DFT results

VSe<sub>2</sub>, nanosheet by PBEsol (remark: doubtful) → net magnetization 0.18 μB/atom
hexagonal AuAgSn<sub>2</sub>In<sub>2</sub> (P-6m2) by SCAN (remark: doubtful) → DOS near E<sub>F</sub> (about ±0.2 eV) 0.355 states/eV per atom
cubic BN (F-43m), biaxially strained by -2% in the (001) plane by PBE → theoretical density 3.571 g cm⁻³, mean distance to the closest neighbouring atom 1.554 Å, smallest first-neighbour distance of boron 1.554 Å, d<sub>max</sub> from B to its first coordination shell 1.554 Å, out-of-plane strain normal to (001) 0.865 % [measured: unstrained BN (c-BN, F-43m): density = 3.487 g/cm³ (298 K)]
monoclinic Pt<sub>2</sub>Pd<sub>2</sub>SiGe<sub>3</sub> (Pm) by PBE → DOS near E<sub>F</sub> (about ±0.2 eV) 0.280 states/eV per atom
orthorhombic WTiO<sub>4</sub> (Cmmm), +2.25% [100]/[010] shear strain by PET-OMat-S (machine-learned potential) (remark: doubtful: it relaxed to a cell whose proportions differ from the given one's by over 8%) → E<sub>strained</sub> − E<sub>unstrained</sub> 0.729 meV/atom, shear stress τ 0.894 GPa
trigonal WMo<sub>3</sub>N<sub>4</sub> (P3m1), ordered P3m1 structure with 12% unlike-atom pairs by LDA → E<sub>f</sub> -0.79 eV/atom
monoclinic Be<sub>5</sub>CdO<sub>6</sub> (Cm), in the Be<sub>5</sub>ZnO<sub>6</sub> lattice by LDA → mean distance to the closest neighbouring atom 1.627 Å, average Cd-site bond length (4 nearest neighbors) 2.019 Å
CaSrSn2O6 (P4/mmm) by PBE → theoretical density 5.600 g cm⁻³, mean distance to the closest neighbouring atom 2.208 Å, a 4.089 Å, lattice constant c 8.177 Å, average Sn-site bond length (6 nearest neighbors) 2.045 Å
monoclinic BaSrCuO<sub>3</sub> (C2/m), ordered C2/m structure with 44% unlike-atom pairs by PBE+U (remark: doubtful: it includes the strain energy of another functional's geometry) → energy measured from that of the C2/m ordering with an unlike-pair fraction of 56% -1.079 meV/atom
trigonal Ga<sub>2</sub>PAs (P3m1) by PBEsol → lowest optical-branch frequency at the BZ center (negative for an imaginary mode) 64.88 cm^-1
RuTl3 (P42/mnm) by r²SCAN → theoretical density 12.13 g cm⁻³, mean distance to the closest neighbouring atom 2.737 Å, a 7.212 Å, lattice constant c 7.517 Å, average first-shell bond length around the Tl site 2.805 Å
wurtzite AlN, -0.5% [1-100] uniaxial strain by PBEsol → calculated direct band gap 4.148 eV [measured: unstrained AlN (P63mc): band gap = 6.28 eV]
trigonal K<sub>2</sub>PtC<sub>2</sub> (P-3m1) by HSE06@PBE → calculated direct band gap 1.696 eV
orthorhombic VHf<sub>2</sub>TaO<sub>8</sub> (Cmm2) by PBEsol → E<sub>f</sub> -3.12 eV/atom
hexagonal TiMo<sub>2</sub>C<sub>3</sub> (P-6m2), biaxially strained by +4.5% in the (0001) plane by SevenNet-l3i5 (machine-learned potential) → cell volume per atom 11.2 A^3/atom
hexagonal FeAs (P6<sub>3</sub>/mmc), initial space group P63/mmc by PBEsol → E<sub>f</sub> -0.21 eV/atom [measured: FeAs (westerveldite, Pnma): formation enthalpy = -0.2255 eV/atom (298.15 K)]
cubic CuMg (Pm-3m) by PET-OMat-S (machine-learned potential) (remark: without LO-TO splitting) → ω<sub>max</sub>(Γ) 235 cm^-1
tetragonal ZrTiN<sub>2</sub> (P4/mmm) by r²SCAN → bulk modulus B<sub>0</sub> 271 GPa
β-quartz SiO<sub>2</sub>, +1.5% [1-100] uniaxial strain by r²SCAN+D3(BJ) → electron effective mass 0.52 m_e [measured: SiO2 (amorphous): electron mass = 0.5 m_e (film, tunnelling effective mass, thermally grown thin oxide, Fowler-Nordheim tunnelling)]
AlNbO4 (P-4m2) by PW91 → cell volume per atom 10.1 A^3/atom
Mg2GeSiO6 (R3) by PBE → E<sub>f</sub> -2.32 eV/atom
SiZrO4 (P21) by PET-MAD-S 1.6+D3(BJ) (machine-learned potential) → cell volume per atom 9.9 A^3/atom [measured: SiZrO4 (I41/amd): volume = 10.99 Å³/atom (diffraction)]
SrAl2HfO6 (P4/mmm), at 6 GPa by PBEsol → calculated direct band gap 2.708 eV
rhombohedral Pt<sub>4</sub>Bi<sub>7</sub>Sb (R3) by r²SCAN → DOS near E<sub>F</sub> (about ±0.4 eV) 0.336 states/eV per atom
TaCoAl10 (R-3), -2.4% biaxial strain in the (0001) plane, other dimensions held by EAM (force field) → E<sub>strained</sub> − E<sub>unstrained</sub> 13.62 meV/atom, mean biaxial stress (tension positive) -5.817 GPa
Al3AsSb2 (P3m1), -1% biaxial strain in the (10-10) plane by PBEsol → calculated band gap E<sub>g</sub> 0.35 eV
C14 HfAl<sub>2</sub> (P6<sub>3</sub>/mmc), biaxially strained by +0.8% in the (0001) plane by PET-MAD-S 1.6 (machine-learned potential) → E<sub>strained</sub> − E<sub>unstrained</sub> 1.750 meV/atom, mean biaxial stress (tension positive) 2.036 GPa
In5AlSb6 (Immm) by PET-OMat-S (machine-learned potential) → cell volume per atom 28.0 A^3/atom
cubic CoS<sub>2</sub> (Pa-3), under 4.5 GPa pressure by PBEsol → a 5.333 Å, theoretical density 5.390 g cm⁻³, mean distance to the closest neighbouring atom 2.218 Å, smallest first-neighbour distance of cobalt 2.218 Å, d<sub>max</sub> from Co to its first coordination shell 2.218 Å, volumetric change -3.552 % [measured: CoS2 (cP12, Pa-3) at ambient pressure: a = 5.53 Å; CoS2 (pyrite type, Pa-3) at ambient pressure: density = 4.811 g/cm³ (X-ray density)]
Cu1 Li2 Rb1 S2 (P-6m2) by SevenNet-0 (machine-learned potential) → cell volume per atom 21.2 A^3/atom
monoclinic AgAl<sub>3</sub> (C2/m), biaxially strained by +0.8% in the (001) plane by EAM (force field) → cell volume per atom 16.8 A^3/atom
ZrSe<sub>2</sub>, nanosheet by rSCAN → calculated direct band gap 1.333 eV